Simulation summary

formula & symmetry & case & functional & remark & calculated energy gap [eV] & expt. \\
\hline
Cl2 Hg3 O2 & P21/c & - & DD-r2SCANH with spin-orbit coupling & - & 1.67 & - \\
As1 Ca3 Sb1 & Pmmn & - & hybrid DFT (HSE06) & - & 1.24 & - \\
O48 Pb15 Sn1 Zr16 & Imm2 & - & hybrid DFT (HSE06) & - & 3.37 & - \\
Fe1 Si1 Tb1 & P4/nmm & - & DFT (r2SCAN) & 4f levels left out & 0.00 & - \\
Ba2 In1 O6 Ru1 & P-3m1 & - & hybrid DFT (HSE06) & - & 2.56 & - \\
Ag3 Hg2 In3 Te8 & P-4 & start: r²SCAN & GW (G₀W₀@r2SCAN) & - & 0.52 & - \\
Gd6NiTe2 & P-62m & - & hybrid DFT (HSE06) & - & 0.00 & - \\
Au2SiO3 & P212121 & - & evGW0 & - & 2.13 & - \\
B1 Se1 Ta1 & Cmcm & - & r2SCAN+rVV10 & - & 0.00 & - \\
ScAsO4 & I41/a & - & r2SCAN+rVV10 & - & 4.27 & - \\
Al2 P1 Sb1 & P-4m2 & - & hybrid DFT (HSE06) & - & 1.24 & - \\
Hf3ZrO8 & P-1 & - & hybrid DFT (HSE06) & - & 5.51 & - \\
Cu2ZnGeTe3Se & Cm & - & hybrid DFT (HSE06) & - & 0.37 & - \\
Be1 K6 O4 & P63mc & - & hybrid DFT (HSE06) & - & 2.76 & - \\
CuAu-ordered CuInTe2 & P-4m2 & - & hybrid DFT (HSE06) & - & 0.87 & CuInTe2 (I-42d): band gap = 0.95 eV \\
λ-lanthanum borate & - & - & an optimally tuned hybrid with spin-orbit coupling & - & 7.92 & - \\